First-principles data

We ran hybrid DFT (HSE06) on Ba₄In₆O₁₃ in Iba2 and found that its formation energy is -2.0 eV per atom.

When AgAsO₃ in R-3 is calculated with DFT (r2SCAN), the formation energy is -1.0 eV per atom.

When lanthanum niobate in P2₁/c is calculated with hybrid DFT (HSE06), the formation energy is -3.2 eV per atom.

When Sr₂Rh₅B₄ in Fmmm is calculated with DFT (r2SCAN), the formation energy is -0.6 eV per atom.

When C14 TaCr₂ is calculated with r2SCAN+rVV10, the formation energy is 0.1 eV per atom. Measurements on TaCr2 (phase not stated) find a formation enthalpy of -27 kJ/mol.

We ran r2SCAN+D4 on tetraarsenic triselenide in R-3m and found that its formation energy is -0.1 eV per atom.

When PtSiSb in Pbca is calculated with DFT (r2SCAN), the formation energy is -0.5 eV per atom.

We ran r2SCAN+rVV10 on CsTe4Se2 in P1 and found that its formation energy is -0.3 eV per atom.

When ScZr₃N₂ in P6₃/mmc is calculated with DFT (r2SCAN), the formation energy is -1.3 eV per atom.

When monoclinic YAM is calculated with DFT (r2SCAN), the formation energy is -3.7 eV per atom.

We ran DFT (r2SCAN) on rock-salt tantalum nitride and found that its formation energy is -1.0 eV per atom. In experiments on TaN (hexagonal), the formation enthalpy is -251 kJ/mol (298 K).

We ran DFT (r2SCAN) on Fe₅CoAl₆ in P2/m and found that its formation energy is -0.2 eV per atom.

When Zr16Mo4C19 in R3m (no spin) is calculated with DFT (r2SCAN), the formation energy is -0.8 eV per atom.

We ran HSE06+D3 on SrGeTeO₆ in P312 and found that its formation energy is -1.9 eV per atom.

We ran DFT (r2SCAN) on rock-salt tantalum monosulfide and found that its formation energy is -0.2 eV per atom.

We ran r2SCAN+rVV10 on AgMg2InTe4 in I-42m and found that its formation energy is -0.7 eV per atom.

When RuTeSe in P2₁3 is calculated with r2SCAN+rVV10, the formation energy is -0.5 eV per atom.

We ran DFT (r2SCAN) on Nb₂VC₂ in C2/m and found that its formation energy is -0.6 eV per atom.

When CuMg₂InSe₄ in Cm is calculated with r2SCAN+rVV10, the formation energy is -1.0 eV per atom.

We ran hybrid DFT (HSE06) on BaSr₂(PO₄)₂ in R3m and found that its formation energy is -3.0 eV per atom.

We ran DFT (r2SCAN) on B2 YZn and found that its formation energy is -0.4 eV per atom. In the lab, it shows a formation enthalpy of -89.7 kJ/mol (give or take 0.023, extrapolated from higher temperatures, at 298 K, from the vapour pressure of zinc).

When hexagonal GeSb4Te7 in P-3m1 is calculated with vdW-DF3-opt2, the formation energy is -0.1 eV per atom. When it is measured, the formation enthalpy is -135.32 kJ/mol (layered tetradymite-like, 298 K, silver-saturated, extrapolated from 455-505 K, EMF of galvanic cells).

We ran r2SCAN+rVV10 on Ni3Zn in Pm-3m and found that its formation energy is -0.1 eV per atom.

We ran hybrid DFT (HSE06) on AgCd₂AlTe₄ in I-42m and found that its formation energy is -0.5 eV per atom.

When AgMgInSe₃ in Cm is calculated with r2SCAN+rVV10, the formation energy is -0.8 eV per atom.

When Tl₂Hg₃S₄ in C2/c is calculated with r2SCAN+rVV10, the formation energy is -0.3 eV per atom.

When U₃Ni₄Si₄ in Immm is calculated with DFT (r2SCAN), the formation energy is -0.6 eV per atom.

When Nb₂BC in Cmcm is calculated with r2SCAN+rVV10, the formation energy is -0.8 eV per atom.

When Pd₂Cu₃ in R-3m is calculated with DFT (r2SCAN), the formation energy is -0.1 eV per atom.

We ran DFT (r2SCAN) on CuZn3 in P63/mmc and found that its formation energy is -0.1 eV per atom. Experimentally, CuZn3 (phase not stated) has a formation enthalpy of -30.1 kJ/mol (298 K).

When sodium chloride in P6₃/mmc is calculated with DFT (r2SCAN), the formation energy is -2.0 eV per atom. Experimentally, NaCl (phase not stated) has a formation enthalpy of -411 kJ/mol (from Born-Haber cycle sum).

When BaPd₅As₃ in Cmcm is calculated with DFT (r2SCAN), the formation energy is -0.7 eV per atom.